Sc2LaAlO6 (space group R3) was studied in MACE-MPA-0 (machine-learned potential), where its average volume per atom equals 12.2 A^3/atom.
Within SevenNet-0 (machine-learned potential), SnGeSiO₆ (space group P2) is found to have an average volume per atom of 17.6 A^3/atom.
Sn₃Si₅ (space group P3m1) was studied in DFT-PBEsol, where its average volume per atom equals 24.8 A^3/atom.
In experiments on unstrained CuTlSe2 (I-42d), the volume is 24.81 Å³/atom (diffraction). Within PBE+D3(BJ), chalcopyrite CuTlSe₂ ((110) biaxial strain, ε = -2.25%) is found to have an average volume per atom of 25.1 A^3/atom.
Within DFT-PBEsol, NiRu₂Zn (space group P4/mmm) is found to have an average volume per atom of 12.6 A^3/atom.
In₄YSc₃N₈ (space group P3m1) was studied in DFT (r2SCAN), where its average volume per atom equals 15.4 A^3/atom.
Within PET-MAD-S 1.6 (machine-learned potential), PbGe₅ (space group C2/m) (under uniaxial strain of +1.5% in the [100] direction) is found to have an average volume per atom of 26.1 A^3/atom.
Within DFT-PBE, zinc-blende AlP (space group F-43m) ((001) biaxial strain, ε = -1%) is found to have an average volume per atom of 20.9 A^3/atom.